DFT results

Measurements on K2AgVSe4 (Fddd) find a volume of 28.67 Å³/atom (diffraction).
Q: What does DFT (PBE) give for K2AgVSe4 in Fddd?
A: The volume is 30.2 Å³/atom.

Task: estimate the DFT (PBE) result for La₂ZnPdO₆ in P2₁/c.
Answer: density 7.05 g/cm³, energy above competing phases -19 meV/atom and cohesive energy 5.36 eV/atom

Measurements on Li2CdGeSe4 (Pna21) find a band gap of 2.5 eV (powder, diffuse reflectance).
Q: What does HSEsol give for Li₂CdGeSe₄ in I4̄2m?
A: The calculated band gap is 2.39 eV.

Q: What does r2SCAN+rVV10 give for RbAcS₂ in R3̄m?
A: The magnetic moment is 0.00 μB/atom.

Q: What does r2SCAN meta-GGA give for CsMnP in P4/nmm?
A: The energy above competing phases is -102 meV/atom.

Q: What does r2SCAN meta-GGA give for LiCa2GdS4 in I4/mmm?
A: The magnetic moment is 0.00 μB/atom.

Task: estimate the r2SCAN meta-GGA result for SrMg4GeSb2 in R-3m.
Answer: density 3.85 g/cm³, energy above competing phases 11 meV/atom and cohesive energy 2.91 eV/atom

Q: What does r2SCAN+U give for HeCoF₃ in I4₁/amd?
A: The volume is 13.3 Å³/atom.

Q: What does r2SCAN+rVV10 give for Ba₂Pb in Fm3̄m?
A: The magnetic moment is 0.00 μB/atom.

Q: What does r2SCAN meta-GGA give for NaLiCr₂S₄ in Imma?
A: The largest atomic moment is 2.87 μB and the magnetisation is 0.52 T.

Q: What does r2SCAN meta-GGA give for CaRu₂Ge₂ in I4/mmm?
A: The volume is 18.1 Å³/atom.

Task: estimate the r2SCANh result for TlAcSe₂ in I4₁/amd.
Answer: formation energy -1.68 eV/atom

Q: What does r2SCAN+U give for KLiNi2O4 in Cmcm?
A: The formation energy is -1.34 eV/atom.

Q: What does HSE06 hybrid DFT give for OsAl₂ in I4/mmm?
A: The calculated band gap is 0.99 eV.

Task: estimate the DFT (PBE) result for TiCuAs₂ in P4/nmm.
Answer: magnetic moment 0.00 μB/atom

Task: estimate the r2SCAN meta-GGA result for Li₂TiTeO₆ in Pnn2.
Answer: density 4.54 g/cm³, energy above competing phases -15 meV/atom and cohesive energy 4.90 eV/atom

Experimentally, K2NaInAs2 (Ibam) has a volume of 29.26 Å³/atom (diffraction).
Q: What does HSE06 hybrid DFT give for K₂NaInAs₂ in Ibam?
A: The volume is 29.6 Å³/atom.

As measured, TaN (P-62m) has a Young's modulus of 575.65 GPa (ε, 293 K).
Task: estimate the r2SCAN meta-GGA result for epsilon-tantalum nitride in P6̄2m.
Answer: shear modulus 199 GPa and Young's modulus 497 GPa

Q: What does r2SCAN meta-GGA give for TiRhGe in F4̄3m?
A: The largest atomic moment is 0.55 μB, the magnetisation is 0.21 T, the size of the spin polarisation at Fermi level is 58 % and the lead of parallel spins over the best other order is 16 meV per magnetic atom.

Task: estimate the r2SCAN+rVV10 result for Bi₈S₃ in R3̄m.
Answer: formation energy -0.17 eV/atom

Q: What does DFT (PBE) give for Fe₅SiB₂ in I4/mcm?
A: The volume is 9.8 Å³/atom.

Q: What does HSE06 hybrid DFT give for SrHgCdF₆ in Imm2?
A: The calculated least direct gap is 4.59 eV.

Task: estimate the r2SCAN+U+rVV10 result for Tl2NiFeCl6 in P4/mmm.
Answer: calculated band gap 2.00 eV

Q: What does r2SCAN fit to orders give for Mn₃ScCr₂O₉ in P6₃cm (transition: Curie)?
A: The Curie-Weiss temperature by the fit to orders is -585 K.